Calculated properties

With rev-vdW-DF2, we obtain for Cu8O2SeS (F-43m) (-3% biaxial strain in the (001) plane, other dimensions held) a calculated band gap of 0.90 eV. Calculations on a two-dimensional (2D) nanosheet of dibismuth tritelluride (+2.25% biaxial strain in its plane) with PBE (remark: without LO-TO splitting) yield a highest zone-center phonon of 134 cm-1. With rev-vdW-DF2, we obtain for magnesium monoxide (P4/mmm) a volume of 16.1 Å³/atom. Experiment gives MgO (Fm-3m) a volume of 9.35 Å³/atom (300 K, diffraction). Calculations on RuCo3GeSi3 (R3) with PET-OMat-S (machine-learned potential) yield an elastic constant C44 of 96.09 GPa, a Poisson's ratio (Hill average) of 0.293, a longitudinal speed of sound in a polycrystal of 6.513 km/s, a transverse speed of sound in a polycrystal of 3.525 km/s and an elastic Debye temperature of 513.2 K. With HSE06@PBE, we obtain for anti-CdCl2-type dicesium oxide (R-3m) (-1.5% biaxial strain in the (0001) plane) a calculated band gap of 2.34 eV. In the lab, unstrained Cs2O (R-3m) shows a band gap of 1.65 eV (powder, 4.2 K, optical absorption). With PET-MAD-S 1.6 (machine-learned potential), we obtain for InGaAl2Se6 (indium gallium aluminum selenide) (R3) (+1% uniaxial strain along [11-20]) an energy relative to the unstrained cell of 0.585 meV/atom and a uniaxial stress, positive in tension of 0.866 GPa. Calculations on In4AlSbPAs5 (Cm) with PBEsol (remark: doubtful: the gap is so narrow that the bands may be crossed or inverted) yield a calculated band gap of 0.05 eV. Calculations on ZnHg3Se4 (P-43m) with PBE yield a volume of 28.9 Å³/atom. Calculations on KLaHf2O6 (potassium lanthanum hafnium oxide) (Amm2) with PBE+U yield a calculated smallest direct gap of 3.766 eV. Calculations on C5Si (P3m1) (-1.5% biaxial strain in the (0001) plane) with PBEsol yield a static dielectric constant of 8.0. With revPBE, we obtain for the Ir-Al compound IrAl5 (R-3c) a calculated band gap of 0.00 eV. With PBEsol, we obtain for HgZn2SeTe2 (P3m1) (at 4 GPa) a volume of 26.4 Å³/atom. Calculations on GaAlB2N4 (P-6m2) with LDA yield a hole mass (harmonic mean over directions) of 0.538 m_e. With r2SCAN, we obtain for B27 titanium monosilicide (+0.8% uniaxial strain along [010]) a lattice constant a of 6.488 Å, a lattice constant b of 3.663 Å, a lattice constant c of 4.986 Å, a density of 4.258 g/cm³, a mean distance to the nearest neighbour of 2.481 Å and a shortest distance from Si to its first shell of neighbours of 2.398 Å. In the lab, TiSi (Pnma) shows a = 6.55, b = 3.64, c = 4.99 Å (published cell of synthetic TiSi, on the paper's own axes). In the lab, unstrained TiSi (Pnma) shows a density of 4.21 g/cm³ (X-ray). With PBE0, we obtain for In5GaN6 (indium gallium nitride) (P-4m2) a calculated smallest direct gap of 1.438 eV. With PBE+U, we obtain for cubic quadruple perovskite Mn7CdO12 a lattice constant a of 7.497 Å. Calculations on alpha-quartz GeO2 (P3221) with PBE yield a shear modulus (Hill average) of 25.17 GPa, a Young's modulus (Hill average) of 62.55 GPa, an elastic constant C11 of 60.78 GPa, an elastic constant C12 of 24.79 GPa and an elastic constant C13 of 25.44 GPa. Experimentally, it has a C11 of 68.1 GPa (single crystal, Brillouin scattering), a C12 of 25.1 GPa (single crystal, Brillouin scattering) and a C13 of 32 GPa (single crystal, Brillouin scattering). Experimentally, GeO2 (amorphous, glass) has a Young's modulus of 43.3 GPa. Experimentally, GeO2 (tetragonal, P42/mnm) has a shear modulus of 150 GPa (isotropic average). With MACE-MPA-0 (machine-learned potential), we obtain for MgZn5S6 (R3) a bulk modulus of 66 GPa. Calculations on Ti2SiO (Cmmm) with PBE yield a density of states within about 0.2 eV of the Fermi level of 0.381 states/eV per atom and a mean Fermi velocity of 3.351 10⁵ m/s. Calculations on W3MoCrN5 (tungsten molybdenum chromium nitride) (P3m1) with SevenNet-l3i5 (machine-learned potential) yield an elastic constant C44 of 32.87 GPa, a Poisson's ratio (Hill average) of 0.401, a longitudinal speed of sound in a polycrystal of 5.975 km/s, a transverse speed of sound in a polycrystal of 2.425 km/s and an elastic Debye temperature of 378.1 K. Calculations on Zr4C3N (Pm-3m) with PET-MAD-S 1.6 (machine-learned potential) yield a bulk modulus of 213 GPa. Calculations on Mn4GaAlB4 (manganese gallium aluminum boride) (Cmmm) (+2% biaxial strain in the (010) plane) with PBEsol yield a lattice constant a of 2.939 Å, a lattice constant b of 10.87 Å, a lattice constant c of 5.731 Å, a density of 6.525 g/cm³, a mean distance to the nearest neighbour of 2.004 Å and a shortest distance from Mn to its first shell of neighbours of 2.144 Å. Calculations on Sn2GeSiO8 (Cmm2) (-3.6% biaxial strain in the (010) plane, other dimensions held) with PBE yield an electron effective mass of 0.28 m_e. With HSE06, we obtain for ZrSiO4 (Cmmm) a calculated smallest direct gap of 3.078 eV. With PBEsol, we obtain for chalcopyrite AgInSe2 (I-42d) (at 6 GPa) a change in volume of -8.455 %. Calculations on Ta6AsP5 (P-62m) (+3% uniaxial strain along [0001]) with PBEsol yield a mean transverse strain of -1.112 %. With PBEsol, we obtain for ZrNbHf2Si4 (Pmmm) (on the lattice of ZrNbMo2Si4) a density of states within about 0.2 eV of the Fermi level of 0.507 states/eV per atom. With PBEsol, we obtain for lanthanum lutetium oxide (P3m1) (+3% biaxial strain in the (0001) plane) a lattice constant a of 3.858 Å, a lattice constant c of 16.97 Å, a density of 8.239 g/cm³, a mean distance to the nearest neighbour of 2.309 Å, a shortest distance from Lu to its first shell of neighbours of 2.120 Å and a longest distance from Lu to its first shell of neighbours of 2.284 Å. With RPBE, we obtain for the V-Ru-Fe compound V2RuFe (P4/mmm) (+1.6% biaxial strain in the (100) plane, other dimensions held) a density of states within about 0.2 eV of the Fermi level of 1.177 states/eV per atom, a spin polarisation near the Fermi level of 19.02 %, a largest spin moment on one atom of 2.012 μB, an energy relative to the unstrained cell of 9.702 meV/atom and a mean in-plane stress, positive in tension of 6.562 GPa. With PBE, we obtain for Cd5Sn (R32) a density of 7.799 g/cm³, a mean distance to the nearest neighbour of 3.136 Å, a lattice constant a of 5.465 Å, a lattice constant c of 16.82 Å and a mean distance from the Cd site to its 12 nearest neighbours of 3.248 Å. With SevenNet-l3i5 (machine-learned potential), we obtain for the Ni-Sn compound NiSn (Pm-3m) an elastic constant C11 of 93.39 GPa, an elastic constant C12 of 83.71 GPa and an elastic constant C44 of -5.11 GPa. With MEAM (force field), we obtain for the Fe-Co-Ni compound Fe2CoNi2 (I4mm) (-1.2% uniaxial strain along [001]) an energy relative to the unstrained cell of 0.682 meV/atom and a uniaxial stress, positive in tension of -1.598 GPa.